Crystal, Symmetry, System, Theory, V/N [Å^3/atom], experiment
GePb2S3, P-3m1, (0001) in-plane biaxial strain of -2.4%, PBE, 24, -
ordered Sn0.2Si0.8C, P3m1, -, PBE, 12, -
SeTe2Zn3, I-4m2, -1.2% uniaxial strain parallel to [001], SevenNet-l3i5 (machine-learned potential), 27, -
In3AlP4, Amm2, -, PBE, 25, -
LaCuAl3, I4mm, -, PBEsol, 19, -
RhTi2, I4/mcm, -, optB88-vdW, 16, -
ordered Cs0.8Rb0.2F, C2/m, -, PBE, 28, -
Ba3O9Sn2Zr, P-3m1, -, r2SCAN, 14, -
CdCl8Na6, Fm-3m, -, PET-OMAD-S (machine-learned potential), 24, -
Nb3Pb, Pm-3m, -, PBE, 20, Nb3Pb (Pm-3n): volume = 18.96 Å³/atom (diffraction)
FeSi-type ruthenium monosilicide, P2_13, -, LDA, 13, -
spinel ZnCr2S4, Fd-3m, -2.4% biaxial strain in the (001) plane, PBE, 18, unstrained ZnCr2S4 (Fd-3m): volume = 17.72 Å³/atom (diffraction)